HSE06 gives Li2PaI6 (P-31c) a computed minimum vertical gap between the valence and conduction bands of 3.22 eV and a computed Eg^SOC of 3.00 eV.
In experiments on Ba2PbO4 (I4/mmm), the band gap is 1.45 eV (powder, diffuse reflectance). HSE06 gives K2NiF4-type Ba2PbO4 a computed minimum vertical gap between the valence and conduction bands of 3.11 eV and a computed Eg^SOC of 2.42 eV.
PBE0 gives Hf2GeO6 (C2/c) a computed minimum vertical gap between the valence and conduction bands of 6.48 eV, a crystallographic density Dx of 8.95 g/cm^3 and a formation energy with respect to competing phases of 36 meV atom⁻¹.
HSE06 predicts that LiBaAl3N4 (P-1) has a computed minimum vertical gap between the valence and conduction bands of 3.76 eV.
r2SCAN+rVV10 gives Li4Ba3Si2N6 (C2/m) a computed minimum vertical gap between the valence and conduction bands of 2.03 eV.
r2SCANh gives corundum-type Mg4Ta2O9 a computed minimum vertical gap between the valence and conduction bands of 5.77 eV, a crystallographic density Dx of 6.25 g/cm^3 and a formation energy with respect to competing phases of -24 meV atom⁻¹.
r2SCAN predicts that CsScTe2 (C2/c) has a computed minimum vertical gap between the valence and conduction bands of 1.73 eV.